Task: estimate the SevenNet-0 (machine-learned potential) result for monoclinic ScInSi2O7 [No. 5] (under 12 GPa pressure).
Answer: volume 11.3 Å^3/atom

Task: estimate the GGA-PBEsol result for tetragonal CuZnO2 [No. 115].
Answer: formation energy per atom -0.89 eV atom⁻¹

Q: What does GGA-PBEsol give for monoclinic CoPdNi2Si2Ge2 [No. 6] (keeping the PtPdNi2Si2Ge2 lattice)?
A: The DOS near E_F (about ±0.2 eV) is 0.334 states/eV per atom.

Task: estimate the GGA-PBEsol result for layered LiNiO2 [R-3m] (+1.2% biaxial strain in the (0001) plane).
Answer: unit cell dimension a 2.892 Å, c lattice constant 13.87 Å, calculated density 4.840 g/cm3, mean distance to the closest neighbouring atom 1.994 Å, shortest Ni–X distance (X in the first shell) 1.954 Å and longest Ni–X distance (X = first-shell neighbor) 1.954 Å
Experimentally, unstrained LiNiO2 (layered, R-3m) has a density of 4.8 g/cm³ (theoretical (crystallographic) density). Experimentally, unstrained LiNiO2 (α-NaFeO2 type, R-3m) has a = 2.878, c = 14.19 Å.

Task: estimate the GGA-PBE result for trigonal ScCu2InO4 [No. 164] (remark: without LO-TO splitting).
Answer: top zone-centre optical mode 699 cm⁻¹

Task: estimate the GFN1-xTB (tight binding) result for BP [Fm-3m].
Answer: volume 10.5 Å^3/atom
As measured, BP (F-43m) has a volume of 11.77 Å³/atom (diffraction).

Q: What does GGA-PBEsol give for Sr2PbO4 [Pbam] (-1.5% uniaxial strain along [100])?
A: The energy relative to the unstrained structure is 1.797 meV per atom and the σ_uniaxial (tensile > 0) is -2.288 GPa.

Task: estimate the GGA-PBEsol result for tetragonal Al2BiSe4 [No. 126] (keeping the Ga2BiSe4 lattice).
Answer: conduction-band effective mass 0.40 m_e